Calculated properties

MgAg2TiS4 (I-4)
functional: DFT (PBEsol)
remark: without LO-TO splitting
highest phonon wavenumber at q = 0 (without LO–TO splitting): 405 cm⁻¹

trigonal PbCdTe₂ (No. 156)
functional: rVV10
harmonic average of the effective mass of holes over crystal directions: 0.575 m_0

cubic ordered W₀.₅Mo₀.₅ (No. 227)
functional: DFT (r2SCAN)
intrinsic resistivity at 300 K: 6.1 uOhm cm

tetragonal V₇Cr (No. 139)
functional: AM05
V/N: 12.8 Å³/atom

rhombohedral Na₄ZnAs₂ (No. 166)
functional: hybrid DFT (HSE06)
unit-cell parameter a: 5.108 Å
c: 25.30 Å
ρ: 2.677 g/cm3
average distance from each atom to its closest neighbor: 2.698 Å
minimum first-shell coordination distance d_min of As: 2.301 Å
distance from arsenic to the furthest atom in its first coordination sphere: 2.301 Å

rhombohedral MgO (No. 166)
functional: rigid-ion Morse (force field)
V/N: 9.6 Å³/atom
expt.: MgO (Fm-3m): volume = 9.33 Å³/atom (298 K, diffraction)

CrW2Ni9 (P-3m1)
functional: MACE-MPA-0 (machine-learned potential)
ΔHf: 0.03 eV per atom

monoclinic Pt₂Ge₂TeS (No. 4), at 20 GPa
functional: DFT (r2SCAN)
distance from tellurium to the furthest atom in its first coordination sphere: 2.541 Å
volumetric strain: -10.93 %

GeSc2STe3 (R3m), -0.5% biaxial strain in the (0001) plane
functional: rVV10
V/N: 26.9 Å³/atom

AlB2-type ZrB2 (P6/mmm), +2.25% shear strain between [11-20] and [1-100]
functional: DFT (r2SCAN)
remark: without LO-TO splitting
highest phonon wavenumber at q = 0 (without LO–TO splitting): 801 cm⁻¹

orthorhombic Zr₂TiGeO₈ (No. 47)
functional: SevenNet-0 (machine-learned potential)
remark: doubtful: the cell and its end members may not have kept one structure
energy of mixing ΔE_mix (reference states: Zr₃GeO₈ and Ti₃GeO₈, both in space group Pmmm): 41.35 meV atom⁻¹

rhombohedral PtNi₃ (No. 166), shear strain of +4.5% between the [11̄00] and [0001] directions
functional: vdW-DF2
magnetic moment per atom: 0.56 μB per atom
expt.: unstrained Ni0.75Pt0.25 (alloy): saturation moment per atom = 0.44 μB

Zr6N2O (P-31m)
functional: BLYP
average DOS within approximately ±0.2 eV of the Fermi level: 0.860 states/eV per atom

monoclinic SnHf₂SiO₈ (No. 10)
functional: MACE-MPA-0 (machine-learned potential)
remark: without LO-TO splitting
highest phonon wavenumber at q = 0 (without LO–TO splitting): 816 cm⁻¹

orthorhombic LiSb₃O₄F₂ (No. 38)
functional: PBEsol+D3
V/N: 15.0 Å³/atom

KLiAgVTe4 (I-4)
functional: DFT (r2SCAN)
remark: without LO-TO splitting
highest phonon wavenumber at q = 0 (without LO–TO splitting): 298 cm⁻¹

gamma-InSe (No. 160)
functional: vdW-DF2
remark: without LO-TO splitting
highest phonon wavenumber at q = 0 (without LO–TO splitting): 195 cm⁻¹
expt.: highest zone-centre phonon = 227 cm⁻¹ (gamma (layered), Raman)

cubic ZnO₂ (No. 205), -4.5% equibiaxial strain in (001)
functional: DFT (r2SCAN)
remark: without LO-TO splitting
highest phonon wavenumber at q = 0 (without LO–TO splitting): 910 cm⁻¹

hexagonal ordered Al₀.₅Ga₀.₅ (No. 187)
functional: DFT (PBEsol)
V/N: 16.9 Å³/atom

orthorhombic AgCu₂Bi (No. 59)
functional: DFT (r2SCAN)
ρ: 10.28 g/cm3
average distance from each atom to its closest neighbor: 2.638 Å
unit-cell parameter a: 4.222 Å
unit-cell parameter b: 5.945 Å
c: 5.717 Å
average of the 6 shortest interatomic distances from the Ag site: 2.681 Å

tetragonal MnZnSe₂ (No. 115)
functional: DFT (r2SCAN)
magnetic moment per atom: 0.00 μB per atom

Ta2MnFeRu4 (I4/mmm)
functional: GAM
magnetic moment per atom: 1.09 μB per atom

trigonal Sn₃Ge₈Pb (No. 156)
functional: DFT-LDA
lowest zone-center optical phonon frequency (negative if imaginary): 28.06 cm⁻¹

cotunnite-type PbBr₂
functional: DFT (r2SCAN)
unit-cell parameter a: 8.140 Å
unit-cell parameter b: 4.741 Å
c: 9.793 Å
ρ: 6.449 g/cm3
average distance from each atom to its closest neighbor: 2.975 Å
minimum first-shell coordination distance d_min of Pb: 2.942 Å
expt.: a = 8.068, b = 4.767, c = 9.466 Å (on the paper's own axes), density = 6.66 g/cm³ (298 K)